Calculated properties

| compound | space group | method | shear modulus [GPa] | Young's modulus [GPa] | measured |
|---|---|---|---|---|---|
| Y3Ag2Al7 | R-3m, rhombohedral | r2SCAN | 63 | 153 | - |
| monoclinic lanthanum orthoniobate | - | PBEsol | 53 | 140 | - |
| Lu3BiS6 | P2_1/m, monoclinic | r²SCAN+rVV10 | 22 | 55 | - |
| NaYZn2S4 | P-3m1, trigonal | r²SCAN+rVV10 | 30 | 78 | - |
| Nb2W2O11 | C2/m | r²SCAN+rVV10 | 56 | 140 | - |
| NdYb2Ag2 | P4/mbm, tetragonal | r2SCAN | 14 | 39 | - |
| CsMgI3 | P63/mmc | r²SCAN+rVV10 | 5 | 13 | - |
| Ti2GaAl4Ge | C2/m, monoclinic | PBEsol | 92 | 218 | - |
| ScNb3O6 | P6_322, hexagonal | r2SCAN | 118 | 289 | - |
| Be9C3N2 | Immm, orthorhombic | r2SCAN | 133 | 325 | - |
| CaPd2Si2 | I4/mmm, tetragonal | r2SCAN | 47 | 125 | - |
| NaSrTiTaN4 | P4/nmm, tetragonal | r2SCAN | 50 | 132 | - |
| LiSiON | Pca2_1, orthorhombic | r2SCAN | 90 | 213 | - |
| Nd3AcCu4O12 | Im-3, cubic | r2SCAN | 86 | 222 | - |
| Sr5Bi2Te2 | P2_1/c, monoclinic | r²SCAN+rVV10 | 18 | 45 | - |
| SrLa2O4 | Fd-3m, cubic | r2SCAN | 33 | 88 | - |
| 2H-barium nickel trioxide | - | r²SCAN+rVV10 | 33 | 90 | - |
| Ti8W3N12 | C2/m | r2SCAN | 185 | 457 | - |
| Ta3Au2C2 | P-3m1, trigonal | r2SCAN | 66 | 179 | - |
| MgZrSb | P4/nmm, tetragonal | r2SCAN | 43 | 109 | - |
| BaAgInSe3 | Cmcm, orthorhombic | r²SCAN+rVV10 | 11 | 31 | - |
| LuMn26Co27 | Pm-3m, cubic | r2SCAN | 110 | 278 | - |
| Ni3SnBi | Pnma, orthorhombic | r²SCAN+rVV10 | 52 | 138 | - |
| Nb5Au2 | I4/mmm, tetragonal | r2SCAN | 32 | 92 | - |
| CoPt3Cu | R3m, rhombohedral | r2SCAN | 90 | 238 | - |
| TiAl2Ge | I-4m2, tetragonal | LDA | 85 | 205 | - |
| Ni(HCO3)2 | Pbca | r²SCAN+U | 18 | 48 | - |
| Zr3Re5Co | R-3, rhombohedral | r2SCAN | 65 | 178 | - |
| ScAl3N4 | I-42m | r2SCAN | 90 | 233 | - |
| Zn2SiO4 | I-42d | r²SCAN+rVV10 | 44 | 122 | - |
| PbAlVO5 | P3_1, trigonal | r²SCAN+rVV10 | 17 | 47 | - |
| Ti2CN | I4_1/amd, tetragonal | r2SCAN | 213 | 510 | Ti2CN (alloy, Fm-3m): Young's modulus 430 GPa (sound velocity) |